compound & symmetry & case & theory & volume [Å³/atom] & experiment \\
\hline
CoWZrSi₂ & I4̄m2 & (110) in-plane biaxial strain of +3% & r2SCAN+rVV10 & 15.8 & - \\
Al₄CuAg & P4/mmm & - & vdW-DF2 & 18.8 & - \\
ordered ZnSn₀.₅Ge₀.₅P₂ & I4̄ & - & AM05 & 21.3 & - \\
K₄HCl₂Br & P2/m & - & r2SCAN & 31.1 & - \\
FeSi2 & Fm-3m & +3.6% biaxial strain in the (001) plane & HSE06 & 12.8 & unstrained FeSi2 (P4/mmm): volume 12.88 Å³/atom (diffraction) \\
Sc3Pd2Mg3Si & P-62m & - & HSE06 & 19.3 & - \\
LaCaS₂F & P4/nmm & - & PBEsol & 22.1 & - \\
ordered Cs₀.₅Rb₀.₅LiS & P4mm & - & r2SCAN+D4 & 24.6 & - \\
NaKRbP & P6₃mc & - & r2SCAN & 32.1 & - \\
c-BP & - & -2.4% [001] uniaxial strain & r2SCANh & 11.4 & unstrained BP (F-43m): volume 11.77 Å³/atom (diffraction) \\
MgAs2 & I4122 & - & r2SCAN & 24.1 & - \\
RbKNaAs & F-43m & - & PBEsol & 29.5 & - \\
AuCu4In & P3m1 & - & r2SCAN+SOC & 14.6 & - \\
MgAl2O4 spinel & Fd-3m & +1% uniaxial strain along [110] & r2SCAN & 9.5 & unstrained MgAl2O4 (Fd-3m): volume 9.87 Å³/atom (diffraction) \\
B2AsN & P-4m2 & +0.5% biaxial strain in the (001) plane & LDA & 9.3 & - \\
KFrI₂ & R3̄m & - & PET-MAD-S 1.6 (machine-learned potential) & 53.6 & - \\
AlMoW₂ & P4₂/mmc & - & LDA+SOC & 14.8 & - \\
Ga₇N₃Sb₄ & R3 & - & PET-OMat-S (machine-learned potential) & 20.2 & - \\
VHfTa₂N₄ & P4mm & - & PBEsol & 10.3 & - \\
ordered VS₀.₅SeTe₀.₅ & P3m1 & - & rVV10 & 21.8 & - \\
HgTe & F4̄3m & - & WC & 34.8 & volume 33.50 Å³/atom (diffraction) \\
ZrRb₂F₆ & Fm3̄m & - & PBEsol & 19.0 & ZrRb2F6 (P-3m1): volume 17.60 Å³/atom (diffraction) \\
hexagonal close-packed Ru & - & +3% [0001] uniaxial strain & r2SCAN & 13.7 & unstrained Ru (P63/mmc): volume 13.55 Å³/atom (diffraction) \\
Ge₂BiGaTe₅ & Cm & - & PET-OMat-S (machine-learned potential) & 32.7 & - \\
Au₃RbSi & R3m & (112̄0) in-plane biaxial strain of +1.5% & HISS & 23.8 & - \\
CrCoCu₂O₄ & C2/m & - & PBEsol & 10.0 & - \\
CuAu₃ & I4/mmm & - & PBEsol & 15.7 & CuAu3 (Pm-3m): volume 15.76 Å³/atom (diffraction) \\
BaAl2Zn2 & I4/mmm & - & TM & 21.4 & - \\
NbRuMo4 & Cmmm & - & r2SCAN+rVV10+SOC & 15.6 & - \\
Cd₃SnSTe₃ & Pm & - & r2SCAN & 27.9 & - \\
ordered Ta₀.₅Nb₀.₅Pd & P4mm & - & rev-vdW-DF2 & 16.5 & - \\
Bi2Ti4O11 & C2/m & - & r2SCAN & 12.2 & volume 12.24 Å³/atom (diffraction) \\